Formula & Space group & System & Method & Remark & Result & measured \\
\hline
CoFe & Cmmm & - & LDA & - & V/N 10.6 A^3/atom & CoFe (Pm-3m): volume = 11.66 Å³/atom (diffraction) \\
Ti₂Mo₃Ni & P3m1 & at a pressure of 5 GPa & GGA-PBEsol & - & lattice constant a 2.707 angstrom; c-axis lattice parameter 13.76 angstrom; volumetric mass density 8.409 g/cm^3; average nearest-neighbor distance 2.636 angstrom; shortest Mo–neighbor distance in the first coordination shell 2.616 angstrom; distance from molybdenum to the furthest atom in its first coordination sphere 2.892 angstrom & - \\
NbMoSSe₃ & P3m1 & uniaxial [1-100] strain of +2%, laterally clamped & GFN1-xTB (tight binding) & - & N(E) within ~0.2 eV of EF 0.795 states/eV per atom; strain-induced change in total energy 2.555 meV atom⁻¹; σ_uniaxial (tensile > 0) 2.067 GPa & - \\
TlGaS₂ & - & isolated sheet & GGA-PBEsol & - & lattice constant a 3.732 angstrom; average nearest-neighbor distance 2.464 angstrom; geometric thickness (center to center of the outermost atoms) 4.980 angstrom; shortest S–neighbor distance in the first coordination shell 2.381 angstrom; distance from sulfur to the furthest atom in its first coordination sphere 2.547 angstrom & - \\
ZrWSe4 & P4/mmm & - & PET-OMat-S (machine-learned potential) & - & single-crystal elastic constant C11 99.14 GPa; single-crystal elastic constant C12 104.1 GPa; single-crystal elastic constant C13 48.22 GPa; single-crystal elastic constant C33 175.2 GPa; single-crystal elastic constant C44 8.15 GPa & - \\
Na2TaNbO6 & Fm-3m & at 12 GPa & HSE06@PBE & - & calculated minimum direct band gap 3.917 eV & - \\
h-BN & P63/mmc & +0.5% biaxial strain in the (0001) plane & LDA & - & V/N 8.8 A^3/atom & unstrained BN (P63/mmc): volume = 9.04 Å³/atom (diffraction) \\
AlCl₃ & - & isolated sheet, biaxially strained in plane by +1% & HSE06@PBE & - & calculated minimum direct band gap 7.113 eV & - \\
Hg₂Al₃InSe₈ & C2 & - & HSE06@PBE & - & calculated E_gap 2.14 eV & - \\
CaLaAl₂O₆ & Fm-3m & - & GGA-PBE & without LO-TO splitting & highest-frequency Γ mode without LO–TO splitting 755 cm-1 & - \\
SnSiO4 & P63mc & - & MS2 & doubtful & hole effective mass (harmonic mean over directions) 2.788 m_0 & - \\
Al₃NiN & Pm-3m & - & HSE06 & - & calculated E_gap 0.00 eV & - \\
TiCl4 & P2/c & on the lattice of HfCl4 & rev-vdW-DF2 & doubtful & electron effective mass 5.41 m_0 & - \\
Cd5Se2Te3 & Cm & - & GGA-PBEsol & - & calculated E_gap 0.45 eV & CdSe0.4Te0.6 (alloy): band gap = 1.32 eV (minimum of gap versus composition) \\
W₄MoCAs₄ & P3m1 & - & GGA-PBEsol & - & V/N 14.7 A^3/atom & - \\
Co2FeAl & Cmcm & - & GGA-PBEsol & - & V/N 11.1 A^3/atom & - \\
Cu₃GeTe & Pmmm & - & GGA-PBE & - & V/N 19.7 A^3/atom & - \\
SnSiC₂ & P3m1 & - & GGA-PBE & - & calculated minimum direct band gap 2.296 eV & - \\
SnGeO₄ & Pmn2₁ & - & GGA-PBE & - & calculated E_gap 1.04 eV & - \\
CsNiSiO₄ & P31c & - & r²SCAN & - & net magnetization 0.00 μ_B/atom & - \\
Pb₃V₄O₁₃ & R3m & - & PBE+U & - & net magnetization 0.00 μ_B/atom & - \\
SnCuO₂ & P4/nmm & - & PBE+D3(BJ) & - & volumetric mass density 6.177 g/cm^3; average nearest-neighbor distance 2.024 angstrom; lattice constant a 3.826 angstrom; c-axis lattice parameter 7.868 angstrom; ⟨d⟩ from the Cu site to its 4 NNs 1.953 angstrom & - \\
GeSb₂S₄ & R3m & - & rVV10 & - & V/N 24.3 A^3/atom & - \\
Ge₅Si & P-3m1 & (0001) biaxial strain, ε = -1% & LDA & - & strain-induced change in total energy 2.718 meV atom⁻¹; ⟨σ∥⟩ (tension positive) -2.095 GPa & - \\
rock-salt InN & Fm-3m & - & optB88-vdW & - & enthalpy of formation 0.14 eV/atom & InN (P63mc): formation enthalpy = -4.2 kcal/mol (298 K) \\
Th2Ag & I4/mcm & - & r²SCAN & - & volumetric mass density 11.29 g/cm^3; average nearest-neighbor distance 3.119 angstrom; lattice constant a 7.610 angstrom; c-axis lattice parameter 5.810 angstrom; ⟨d⟩ from the Ag site to its 10 NNs 3.161 angstrom & a = 7.56, c = 5.84 Å (CuAl2 type) \\
PbMgSeTe & R3m & - & r²SCAN & doubtful: it includes the strain energy of another functional's geometry & enthalpy of formation -0.86 eV/atom & - \\
BiFe2SbO6 & Cm & +2% biaxial strain in the (100) plane & LDA & - & net magnetization 0.99 μ_B/atom & - \\
Sn₅MgO₆ & P4mm & - & r²SCAN+rVV10 & - & lattice constant a 3.819 angstrom; c-axis lattice parameter 14.23 angstrom; volumetric mass density 5.710 g/cm^3; average nearest-neighbor distance 2.154 angstrom & - \\
TiNbGe₂ & Amm2 & (100) biaxial strain, ε = +0.75% & GGA-PBE & - & V/N 16.9 A^3/atom & - \\
KCuH₃ & Pm-3m & - & LDA & - & wavenumber of the lowest-lying optical phonon at the Brillouin zone centre (negative if imaginary) 203.4 cm-1 & - \\
Mn3Fe3Sn2 & P-6m2 & +3% biaxial strain in the (0001) plane, other dimensions held & AM05 & doubtful: the cell may not be fully relaxed & N(E) within ~0.2 eV of EF 1.030 states/eV per atom; near-EF spin polarization -26.49 %; largest atomic spin magnetic moment 2.620 μB & - \\